- ZnRhF6 (R-3), (10-10) surface, 7.2 Å film: DFT (r2SCAN) maximum atom-resolved spin moment 0.629 μ_B
- BaOsFeO6 (P312), (11-20) surface, 7.6 Å film: hybrid DFT (HSE06) maximum atom-resolved spin moment 4.045 μ_B
- SmVO3 (Pnma): hybrid DFT (HSE06) maximum atom-resolved spin moment 5.037 μ_B
- Rb2NaMnF6(100) surface (I4/mmm, No. 139), 11.7 Å slab: r2SCAN+rVV10 maximum atom-resolved spin moment 3.428 μ_B
- MnCo3 (R-3m, No. 166): DFT-PBEsol (remark: doubtful: the cells may be in different spin or electronic states, so their differences needn't come from the stated change) maximum atom-resolved spin moment 2.271 μ_B [measured: Co0.75Mn0.25 (alloy, Fm-3m): ordered moment 0.6 μB (for Co, average moment)]
- Sc3SiSe, (100) thin film, slab thickness of about 15 Å, indexed in the ordered cell, Sc atoms nearest the surface replaced with Fe: HISS maximum atom-resolved spin moment 2.632 μ_B
- Fr2NaFeCl6 (Fm-3m, No. 225): r2SCAN+rVV10 maximum atom-resolved spin moment 4.073 μ_B
- GdCuOSe(100) surface (P4/nmm, No. 129), 5.8 Å slab: DFT (r2SCAN) maximum atom-resolved spin moment 6.756 μ_B
- YSeO3F (P21/c), H substituting for O (3-fold site), 1 in 12: hybrid DFT (HSE06) (remark: doubtful: the result may have an error that comes from the set-up or the analysis) maximum atom-resolved spin moment 0.190 μ_B
- KLaTi2O6 (P4/mmm, No. 123), Sb substituting for Ti (Sb_Ti), on 1 of 8 sublattice sites: DFT-PBEsol (remark: doubtful) maximum atom-resolved spin moment 0.091 μ_B
- PtNi3O6 (R3): EV93 maximum atom-resolved spin moment 1.433 μ_B
- SrNb2O6 (C2/m), Cl substituting for O (site 1 of 3), 1 in 18: DFT-PBEsol (remark: doubtful: two programs disagree under PBEsol) maximum atom-resolved spin moment 0.574 μ_B
- silicon(IV) oxide (Ibam, No. 72), Re substituting for Si (Re_Si) (site 1 of 2), on 1 of 12 sublattice sites: DFT (r2SCAN) (remark: doubtful: two programs disagree under PBEsol) maximum atom-resolved spin moment 0.525 μ_B
- KGdS2 (R-3m, No. 166): DFT-PBEsol maximum atom-resolved spin moment 6.776 μ_B
- NbVO5 (Pnma, No. 62), Ge substituting for O (Ge_O) (site 3 of 4), on 1 of 20 sublattice sites: DFT (r2SCAN) (remark: doubtful: differences from other cells or methods may come from unequal k-meshes, smearings or other settings) maximum atom-resolved spin moment 1.357 μ_B
- ScZnCrO4 (Imma, No. 74): LDA+U maximum atom-resolved spin moment 2.769 μ_B
- GdCuS2 (P21/c), (100) surface, 12.5 Å film: hybrid DFT (HSE06) maximum atom-resolved spin moment 7.019 μ_B
- Mg2FeTaO6 (R3, No. 146): PBEsol+SOC (remark: not the ground state) maximum atom-resolved spin moment 3.954 μ_B, max. abs. orbital moment on a single atom 0.018 μ_B
- monoclinic wolframite-type cupric tungstate: r2SCAN+rVV10 (remark: not the ground state) maximum atom-resolved spin moment 0.708 μ_B [measured: CuWO4 (triclinic cuproscheelite, P-1): ordered moment 0.67 μB (for Cu)]
- helvine (Be3Mn4Si3O12S): optB88-vdW+U (remark: not the ground state) maximum atom-resolved spin moment 4.641 μ_B
- Mg4NiO5 (C2/m, No. 12): DFT-PBEsol maximum atom-resolved spin moment 1.550 μ_B
- Hf5ZrN4O6 (Cm, No. 8), neutral Hf-site vacancy (V_Hf) (site 3 of 5), supercell size: 32 atoms: DFT (r2SCAN) (remark: doubtful) maximum atom-resolved spin moment 1.087 μ_B
- EuSeO3Cl (Pnma): hybrid DFT (HSE06) maximum atom-resolved spin moment 5.942 μ_B
- SrPuO4 (R-3m, No. 166): N12 maximum atom-resolved spin moment 2.618 μ_B